r²SCAN predicts that NdIr2B2 [Fddd] has a heat of formation of -0.83 eV per atom.
r²SCAN predicts that orthorhombic CaNb2O4 [Pbcm] has a heat of formation of -2.94 eV per atom.
r²SCAN gives tetragonal Y4Al2O [I4/mmm] a heat of formation of -1.13 eV per atom.
r²SCAN gives tetragonal Fe6CoSi [P4/mmm] a heat of formation of -0.15 eV per atom.
r²SCAN predicts that zinc-blende AlAs [F-43m] has a heat of formation of -0.63 eV per atom. In the lab, AlAs (F-43m) shows a formation enthalpy of -120 kJ/mol, or -0.61 eV/atom (298 K, thermochemical tables).
r²SCAN predicts that tetragonal Y5SeS4 [I4/m] has a heat of formation of -2.20 eV per atom.
HSE06 gives cubic MgZn3S4 [P-43m] a heat of formation of -1.11 eV per atom.
r²SCAN predicts that Cu3GaSe4 [I-42m] has a heat of formation of -0.40 eV per atom.
r2SCAN+rVV10 gives cubic double perovskite Sr2AlSbO6 a heat of formation of -2.87 eV per atom.
r2SCANh predicts that rhombohedral LaGaO3 [R-3c] has a heat of formation of -3.00 eV per atom.
r²SCAN predicts that orthorhombic La2Pt4Al3 [Cmce] has a heat of formation of -1.16 eV per atom.
r²SCAN predicts that tetragonal VIr2 [I41/amd] has a heat of formation of -0.54 eV per atom.
r2SCAN+rVV10 predicts that orthorhombic CdAlBiTe [Pca21] has a heat of formation of -0.24 eV per atom.
r²SCAN predicts that orthorhombic SrGa2S4 [Cccm] has a heat of formation of -1.36 eV per atom.
HSE06 gives monoclinic Cd2Si2As3P [C2] a heat of formation of -0.21 eV per atom.
r²SCAN gives cubic MgCo2 [Fd-3m] a heat of formation of 0.02 eV per atom.